SevenNet-0 (machine-learned potential) predicts that Rh₂NiAl₃ (space group P4/mmm) has a volume per atom of 13.1 Å³ per atom. PET-MAD-S 1.6 (machine-learned potential) predicts that 4H-SiC (space group P63mc) (-0.5% biaxial strain in the (10-10) plane) has a strain energy per atom of 0.889 meV per atom and a half-trace of the in-plane stress tensor (compression negative) of -2.668 GPa. DFT-PBEsol predicts that Ti₂Cu₂InGa (space group P6̄m2) has a lowest optical-branch frequency at the BZ center (negative for an imaginary mode) of 34.18 cm-1. DFT (LDA) gives In₄Ni₄Bi₃Sb (space group P4̄3m) (remark: doubtful: it includes the strain energy of another functional's geometry) an energy of mixing ΔE_mix (reference states: InNiSb and InNiBi, both in space group F4̄3m) of -0.428 meV per atom. DFT-r2SCAN predicts that BeAl₂Te₃Se (space group P1) (+3% strain along [100], no Poisson relaxation) has a theoretical Eg of 2.13 eV. DFT-r2SCAN gives AlScCu₂O₂Te₂ (space group P4mm) an E_form of -1.45 eV atom⁻¹. DD-PBE0 gives AlNbO₄ (space group Cmmm) a theoretical Eg of 3.30 eV. MACE-MPA-0 (machine-learned potential) gives Ta₂VSi₂Ge (space group Cmmm) a volume per atom of 15.2 Å³ per atom. HLE17 predicts that Sn₃SSeTe (space group Cm) (lattice fixed to that of Ge₃SSeTe) has a theoretical Eg of 0.00 eV. DFT-PBEsol predicts that LaY₂NC₂ (space group P3̄m1) (+2% biaxial strain in (0001), no Poisson relaxation) (remark: without LO-TO splitting) has a highest-frequency Γ mode without LO–TO splitting of 438 cm-1. MACE-MPA-0 (machine-learned potential) gives Tl₂VF₆ (space group Fm3̄m) (+1.6% strain along [111], no Poisson relaxation) a strain energy per atom of 0.523 meV per atom and an applied uniaxial stress (σ > 0 for tension) of 0.494 GPa. DFT-r2SCAN gives LaCuSi (space group P63/mmc) a volume per atom of 21.5 Å³ per atom. In experiments on it, the volume is 21.41 Å³/atom (diffraction). DFT (LDA) predicts that In₃AlAs₂Sb₂ (space group P3m1) has a theoretical Eg of 0.00 eV. DFT-PBEsol predicts that Pd₃Hg (space group I4/mmm) has a lowest optical-branch frequency at the BZ center (negative for an imaginary mode) of 122.0 cm-1. r2SCAN+SOC predicts that TiMo₂Si₂C₅ (space group R3m) has a volume per atom of 11.8 Å³ per atom. PET-OMat-S+D3(BJ) (machine-learned potential) predicts that Bi₃S₃O₂ (space group I4/mmm) (ε_biax = +0.8% in the (001) plane) (remark: without LO-TO splitting) has a highest-frequency Γ mode without LO–TO splitting of 521 cm-1. DFT-HSE06 predicts that Zr₂VAl₃ (space group R3̄m) has a DOS within ~0.2 eV of EF of 0.415 states/eV per atom, a spin polarization around the Fermi energy of 12.65 %, a G_Hill of 96.52 GPa, a Young's modulus (Voigt–Reuss–Hill average) of 226.4 GPa, an elastic modulus C11 of 235.1 GPa and an elastic modulus C12 of 50.59 GPa. MEAM (force field) gives VNi5 (space group C2/m) (+1% uniaxial strain along [001]) a volume per atom of 11.7 Å³ per atom. rSCAN predicts that RbLiCdTe₂ (space group I4̄m2) (remark: doubtful: it includes the strain energy of another functional's geometry) has an E_form of -1.02 eV atom⁻¹. DFT-PBEsol predicts that Al₂Y (space group I4/mmm) has an E_form of -0.27 eV atom⁻¹. When Al2Y (Fd-3m) is measured, the formation enthalpy is -160 kJ/mol (give or take 0.026, at 298 K, by high-temperature Calvet calorimetry). PET-MAD-S 1.6 (machine-learned potential) gives LuVN₂ (space group P6₃/mmc) (lattice fixed to that of LuNbN₂) a lowest optical-branch frequency at the BZ center (negative for an imaginary mode) of 67.85 cm-1. AM05 gives Co₂Zn₂Ge (space group P3̄m1) (remark: doubtful: it includes the strain energy of another functional's geometry) an E_form of -0.08 eV atom⁻¹. r2SCAN+D3(BJ) predicts that CO2 (space group P42/mnm) (at 4 GPa) (remark: without LO-TO splitting) has a highest-frequency Γ mode without LO–TO splitting of 2379 cm-1. When CO2 (alpha-CO2 (cubic), Pa-3) is measured, the highest zone-centre phonon is 2344 cm⁻¹ (film, 65 K, infrared transmission spectroscopy). DFT (LDA) gives Ga₇PAs₅Sb (space group R3m) (remark: doubtful: it includes the strain energy of another functional's geometry) an E_form of -0.29 eV atom⁻¹.